Calculated properties

r²SCAN+rVV10 gives Mg3 N2 Se2 V1 (Pc, no. 7) a volume of 16.1 Å³/atom. the Wannier-Mott model (on r²SCAN's masses and permittivity) gives HgBeS2 (I-42d) (remark: by the Wannier-Mott model) a calculated binding energy of the exciton that the optical gap counts of 0.05 eV. r²SCAN gives ZnHfN (P3m1) a formation energy of -1.21 eV/atom. r²SCAN gives Ba2 Ga1 La1 S5 (Pnma, no. 62) a formation energy of -2.03 eV/atom. r²SCAN gives Al1 Ge1 Mn6 (P4/mmm, no. 123) a magnetisation μ0M in r2SCAN of 0.34 T. r²SCAN predicts that Cu1 Ir1 Mn2 Pd2 (P4/mmm, no. 123) has a calculated band gap of 0.00 eV. Experiment gives OsTe2 (Pa-3) a volume of 21.81 Å³/atom (diffraction). r²SCAN gives OsTe2 (Pa-3) a volume of 22.3 Å³/atom. r²SCAN+U gives Mo20 O49 (P1, no. 1) a calculated band gap of 1.78 eV. GGA-PBEsol predicts that Ta2CoB2 (P4/mbm) (remark: the magnetic order is undecided) has a largest atomic moment of 0.96 μB, a magnetisation of 0.00 T, a size of the spin polarisation at Fermi level of 0.00 % and a lead of parallel spins over the best other order of -3 meV per magnetic atom. When ZrO2 (monoclinic, P21/c) is measured, the cohesive energy is 7.562 eV per atom (0 K). When ZrO2 (phase not stated) is measured, the density is 5850 kg/m³. r²SCAN predicts that polar orthorhombic ZrO₂ has a density of 5.99 g/cm³, an energy above competing phases of 17 meV/atom and a cohesive energy of 7.52 eV/atom. In the lab, BN (F-43m) shows a formation enthalpy of -266.1 kJ/mol (cubic (c-BN), 298 K). HSEsol gives zinc-blende BN a formation energy of -1.42 eV/atom. derived from diffusion Monte Carlo on cohesion (with LDA's fixed nodes) and from the RPA on formation and cohesion (on r²SCAN's orbitals) predicts that β-NaFeO2-type MgSiN₂ has a shortfall of the RPA's cohesive energy of 0.19 eV per atom. r²SCAN predicts that Fe5Co4Ge (R-3m) has a shear modulus of 113 GPa and a Young's modulus of 287 GPa. r²SCAN+U predicts that Ba1 Ni2 O6 Si1 (P1, no. 1) has a density of 5.07 g/cm³ and an energy above competing phases of 78 meV/atom. Experiment gives MnTe (P63/mmc) a formation enthalpy of -0.577 eV/atom (298 K, calorimetry). r²SCAN+rVV10 gives MnTe (F-43m) a formation energy of -0.54 eV/atom. As measured, Al1 O4 P1 (I-4) has a volume of 12.94 Å³/atom (diffraction). r²SCAN+rVV10 gives Al1 O4 P1 (I-4, no. 82) a volume of 14.8 Å³/atom. PBE0 gives Cs2 F5 La1 (Cmcm, no. 63) a calculated least direct gap of 8.96 eV, a density of 4.43 g/cm³ and an energy above competing phases of 11 meV/atom. r²SCAN+DMFT on the frontier bands at 600 K gives Y2Mo2O7 (I41/a) (bands: r2scan, kelvin: 600) an instantaneous local moment along one axis by DMFT on the frontier bands of 1.99 μB. r²SCAN+rVV10 gives CdIn2SnSb4 (P2221) a volume of 34.5 Å³/atom. HSE gives Be1 O2 Sr1 (I-42d, no. 122) a calculated band gap of 6.40 eV. r²SCAN+rVV10 gives Ge2 Li1 Rb1 Te3 (P6₃/m, no. 176) (without spin polarization) a density of 4.33 g/cm³ and a cohesive energy of 3.06 eV/atom. r²SCAN predicts that Sc6Ni12Cu6Ga14Ge (R3) has a shear modulus of 68 GPa and a Young's modulus of 175 GPa. r²SCAN+DMFT at 600 K with a fixed double counting, paramagnetic predicts that ZrNb3Fe4Sb4 (P-43m) (double counting: fixed, bands: r2scan, kelvin: 600) has a paramagnet's gap by DMFT of 0.0 eV, a mass enhancement by DMFT of 1.37, an electronic heat capacity coefficient γ by DMFT, per formula unit of 21.1 mJ/(mol K²), a paramagnet's largest lasting local moment along one axis by DMFT of 0.28 μB and a largest instantaneous local moment along one axis by DMFT of 1.69 μB. HSE06 fit to orders gives Fe5 Na1 O8 (P4₃32, no. 212) (transition: Curie) a mean-field Curie temperature by the fit to orders in HSE06 of 1003 K, a Curie-Weiss temperature by the fit to orders in HSE06 of -996 K, a magnon bandwidth by the fit to orders in HSE06 of 123 meV and a spin-wave stiffness by the fit to orders in HSE06 of 925 meV Å². HSE predicts that cation-ordered orthorhombic ZnTiN₂ has a calculated band gap of 3.54 eV. r²SCAN gives H4 K2 Mn1 (Pnma, no. 62) a density of 1.85 g/cm³, an energy above competing phases of 1 meV/atom and a cohesive energy of 2.26 eV/atom. r²SCAN predicts that Co4 Ge3 Pd4 Sn1 (Amm2, no. 38) has a magnetic moment of 0.00 μB/atom. r²SCAN predicts that Si3 W1 (Pbcm, no. 57) has a formation energy of -0.09 eV/atom. r²SCAN+rVV10 gives Mn3 S4 (P-1, no. 2) a largest atomic moment of 4.16 μB, a magnetisation of 0.00 T, a size of the spin polarisation at Fermi level of 0.00 % and a lead of parallel spins over the best other order of -97 meV per magnetic atom. r²SCAN predicts that a (10-12)-oriented Ba3 Cr1 S5 surface (P6₃/mcm, no. 193) (remark: perhaps lowered by a distortion) has a surface energy of 0.54 J/m2. r²SCAN+rVV10 gives O4 Se2 Te1 Zn3 (P4mm, no. 99) a formation energy of -0.91 eV/atom. r²SCANh gives H6 Pr1 Y3 (P-3m1, no. 164) a mass that the first step gives off as H2 of 1.46 %.